Computed values

compound & symmetry & experiment & functional & volume [Å³/atom] \\
\hline
YPtCuGe2 & No. 119 & - & r2SCAN & 18 \\
Yb2CuGe6 & No. 12 & - & r2SCAN & 19 \\
SrRhGe2Si & No. 107 & - & r2SCAN & 19 \\
MnFe2Al3 & No. 47 & - & r2SCAN & 13 \\
Na3AgZr2Se6 & No. 12 & - & r2SCAN & 24 \\
KNiAl2(PO4)3·2H2O & No. 15 & - & r²SCAN+U & 11 \\
CdBeBr4 & P-42c & - & r²SCAN+rVV10 & 29 \\
SrCaAg2As2 & No. 164 & - & r2SCAN & 24 \\
Sr3Zn2Ga9 & No. 71 & - & r2SCAN & 21 \\
Fr4Ag3Cl10 & No. 139 & - & r²SCAN+rVV10 & 29 \\
Fe2O(BO3) & No. 26 & Fe2O(BO3) (P21/c): volume = 9.83 Å³/atom (diffraction) & r²SCAN+U & 10 \\
Tl2HgBr2 & No. 11 & - & r²SCAN+rVV10 & 33 \\